Computed values

CaCu2O3 in Pmmn, +3% uniaxial strain along [100] by GGA-PBEsol → average DOS within approximately ±0.4 eV of the Fermi level 0.290 states/eV per atom, strain energy 4.916 meV/atom, applied uniaxial stress (σ > 0 for tension) 4.285 GPa
MgBeSi2As4 in I-4, #82, -3% biaxial strain in the (001) plane by MN15 → mean atomic volume 20.2 Å³ per atom
carbon dioxide in P4_2/mnm, #136, at 4 GPa by HSE06+D3 → lattice parameter a 3.973 Å, c 4.489 Å, D_calc 2.063 g cm⁻³, average nearest-neighbor distance 1.160 Å; vs experiment: CO2 (dry ice, Pa-3) at ambient pressure: density = 1560 kg/m³, or 1.56 g/cm³
ordered In0.8Ga0.2P0.6As0.4 in Imm2, #44 by PET-OMAD-S (machine-learned potential) → ΔE_f -0.22 eV/atom
PtTe2 in P-3m1, +2% biaxial strain in the (0001) plane by PET-OMat-S (machine-learned potential) → mean atomic volume 26.4 Å³ per atom; vs experiment: unstrained PtTe2 (P-3m1): volume = 24.43 Å³/atom (diffraction)
Nb2WMo4 in Fmm2, at 4 GPa by DFT-LDA → average DOS within approximately ±0.2 eV of the Fermi level 0.552 states/eV per atom
intermetallic Sr4AgAu2Bi in R-3m, #166 by SOGGA11 (remark: doubtful: it includes the strain energy of another functional's geometry) → ΔE_f -0.55 eV/atom
intermetallic CsInTlBi in R3m, #160, on the lattice of CsLiTlBi by DFT-LDA → calculated band gap 0.26 eV
PtB2SiO6 in R-3, #148 by AM05 → mean atomic volume 8.9 Å³ per atom
ordered Ga0.5Al0.5Ni in Fm-3m, #225 by GGA-PBEsol → average DOS within approximately ±0.2 eV of the Fermi level 0.424 states/eV per atom, average Fermi velocity 7.167 10⁵ m/s, Voigt–Reuss–Hill shear modulus 61.84 GPa, Hill Young's modulus E_H 166.0 GPa, elastic stiffness c11 206.8 GPa, elastic stiffness c12 159.7 GPa
RhBO3 in R-3c, #167 by GGA-PBEsol → ΔE_f -1.64 eV/atom
ScPS4 in P-1, -2.25% biaxial strain in the (001) plane by HSE06+D3(BJ) → calculated minimum vertical band gap 2.881 eV
YAuOTe in Cmme, #67 by SevenNet-l3i5 (machine-learned potential) (remark: without LO-TO splitting) → top zone-centre optical mode 432 1/cm
CaS2C2O6F6 in R-3, #148 by SOGGA (remark: doubtful) → hole effective mass (harmonic mean over directions) 5.261 m_0
intermetallic CoFe3PdNi3 in Imm2, #44 by OFR2 → magnetic moment 1.53 Bohr magnetons per atom
FeMn3Pd3 in P1 by TASK → magnetic moment 0.00 Bohr magnetons per atom
NaSbTe2 in Amm2, #38, P1 order with 50% unlike pairs by r²SCAN → mean atomic volume 31.8 Å³ per atom
ruthenium silver phosphide RuAgP in F-43m, #216 by GGA-PBEsol → bulk elastic modulus 186 GPa
Hf2TiPd4P4 in Pm by GGA-PBEsol → mean atomic volume 15.7 Å³ per atom
ordered Sn0.25Si0.75Se2 in C2, #5 by HSE → ΔE_f -0.47 eV/atom
fcc zirconium by GGA-PBEsol → D_calc 6.816 g cm⁻³, average nearest-neighbor distance 3.156 Å, lattice parameter a 4.463 Å, mean distance between the zirconium site and the 12 closest atoms 3.156 Å; vs experiment: Zr (α, P63/mmc): density = 6.5 g/cm³
potassium silver oxide KAgO2 in Pmmm, #47 by AM05 (remark: doubtful: it includes the strain energy of another functional's geometry) → ΔE_f -0.65 eV/atom
orthopyroxene magnesium metagermanate, -2.25% biaxial strain in the (001) plane by GGA-PBEsol (remark: without LO-TO splitting) → top zone-centre optical mode 904 1/cm; vs experiment: unstrained MgGeO3 (Pbca): highest zone-centre phonon = 903 cm⁻¹ (powder, micro-Raman spectroscopy)
scandium ruthenium telluride Sc6RuTe2 in P-62m, #189, -2.25% uniaxial strain along [1-100] by vdW-DF-cx (remark: doubtful: the cells may differ in a second way, such as a distortion that only some of them made, so their differences needn't come from the stated change) → average DOS within approximately ±0.2 eV of the Fermi level 0.972 states/eV per atom
intermetallic ScAgCuAl in F-43m, #216 by r²SCAN → calculated band gap 0.00 eV
C12H4I4O2S4 in P-1, +0.5% biaxial strain in the (100) plane by rVV10 → mean atomic volume 16.8 Å³ per atom; vs experiment: unstrained C12H4I4O2S4 (P-1): volume = 17.76 Å³/atom (300 K, diffraction)
LaInCdTeSe2 in Pm, on the lattice of LaInZnTeSe2 by SOGGA → calculated minimum vertical band gap 1.231 eV
intermetallic MnCoPtAl in F-43m, #216, +1% biaxial strain in the (110) plane, other dimensions held by TPSS → average DOS within approximately ±0.2 eV of the Fermi level 0.217 states/eV per atom, average Fermi velocity 7.508 10⁵ m/s, spin polarization near the Fermi level 87.76 %, maximum local spin moment 3.486 μB
intermetallic HfPdMn in I4mm, #107 by TM → calculated band gap 0.00 eV
intermetallic HfZrAl in P6_3/mmc, #194 by TPSS → mean atomic volume 19.9 Å³ per atom
La2FePdGe4 in Amm2, spins ferromagnetic by vdW-DF-C09 → magnetic moment 0.21 Bohr magnetons per atom
Rh3Ga in I4/mmm by r²SCAN → calculated band gap 0.00 eV